Computed values

Crystal	Symmetry	Theory	Result	expt.
cesium indium chloride (CsInCl₃)	#87	HSE06+D3	lattice constant a 16.860 Å; lattice constant c 10.977 Å	-
KIn(TeO₃)₂	#62	B3LYP	lattice constant a 13.737 Å; lattice constant b 5.887 Å; lattice constant c 8.723 Å	a = 13.304, b = 5.834, c = 8.251 Å (298 K, diffraction, on the paper's own axes)
barium manganese antimonide (BaMn₂Sb₂)	#139	PBE	lattice constant a 4.381 Å; lattice constant c 14.120 Å	a = 4.39, c = 14.28 Å (single crystal, 6 K, single-crystal neutron diffraction)
V₂GeC	#194	LDA	lattice constant a 2.949 Å; lattice constant c 11.950 Å	a = 3, c = 12.25 Å (MAX phase)
Magnéli phase Ti₄O₇	-	PBE0	lattice constant a 5.648 Å; lattice constant b 6.937 Å; lattice constant c 7.118 Å; cell angle α 63.56 degrees; cell angle β 71.07 degrees; cell angle γ 75.54 degrees	a = 5.593 Å (X-ray diffraction, on the paper's own axes)
sillenite-type Bi₁₂TiO₂₀	-	r²SCAN	lattice constant a 10.217 Å	a = 10.176 Å (γ, bcc sillenite)
intermetallic Ti₂Ga	#194	AM05	lattice constant a 4.474 Å; lattice constant c 5.385 Å	a = 4.514 Å (B8_2 (Ni2In type))
eta-TiNi3	P63/mmc	PBE+D3	lattice constant a 5.042 Å; lattice constant c 8.228 Å	a = 5.101, c = 8.307 Å (D0_24)
KF	Fm-3m	PBEsol	lattice constant a 5.307 Å	a = 5.347 Å (298 K)
sodium barium copper sulfide (NaBa₂Cu₃S₅)	#12	BLYP	lattice constant a 16.952 Å; lattice constant b 5.730 Å; lattice constant c 10.631 Å; cell angle β 98.47 degrees	-
Pd2TiIn	Fm-3m	PBE	lattice constant a 6.456 Å	a = 6.365 Å
ThOSe	P4/nmm	HSE06	lattice constant a 4.021 Å; lattice constant c 7.042 Å	a = 4.038, c = 7.019 Å (PbFCl type, X-ray diffraction)
orthorhombic CsPbBr3	Pnma	MS2	lattice constant a 8.428 Å; lattice constant b 11.765 Å; lattice constant c 8.112 Å	a = 5.874 Å (perovskite, on the paper's own axes)
B2 ScCu	#221	optB88-vdW	lattice constant a 3.241 Å	a = 3.257 Å (experimental lattice constant quoted from earlier work)
chalcopyrite ZnSnP2	I-42d	r2SCAN+rVV10	lattice constant a 5.631 Å; lattice constant c 11.283 Å	a = 5.651, c = 11.302 Å (chalcopyrite, ordered, X-ray diffraction)
cohenite (Fe₃C)	-	RPBE	lattice constant a 5.075 Å; lattice constant b 6.774 Å; lattice constant c 4.527 Å	a = 5.084, b = 6.742, c = 4.514 Å (120 K, diffraction, on the paper's own axes)